Computed values

Crystal & Space group & Functional & Volume [Å³ per atom] & expt. \\
\hline
Ca2CdWO6 & R3 & DFT-r2SCAN & 13.1 & - \\
MgPdCuGe & F-43m & DFT-r2SCAN & 14.6 & - \\
ZrBr (zirconium bromide) & R$\bar{3}$m, No. 166 & r2SCAN+rVV10 & 25.1 & volume 24.86 Å³/atom (diffraction) \\
CaMgPt2 & P4/mmm & DFT-r2SCAN & 17.9 & - \\
BiPtTe (bismuth platinum telluride) & P2$_{1}$3, No. 198 & DFT-r2SCAN & 25.3 & - \\
Ac$_{2}$CCl$_{2}$ & R$\bar{3}$m, No. 166 & r2SCAN+D4 & 28.6 & - \\
GeCl$_{2}$ & Pbcn, No. 60 & rev-vdW-DF2 & 27.8 & - \\
Si2PF11 & P3m1 & r2SCAN+rVV10 & 15.4 & - \\
LaPtSb & P63mc & DFT-r2SCAN & 25.6 & - \\
K$_{2}$TeCl$_{4}$ & P4/mmm, No. 123 & DFT-PBE & 34.1 & - \\
YAg3Sc2S6 & P-31m & r2SCAN+rVV10 & 19.7 & - \\
intermetallic RhBe$_{3}$ & P6$_{3}$/mmc, No. 194 & DFT-r2SCAN & 9.3 & - \\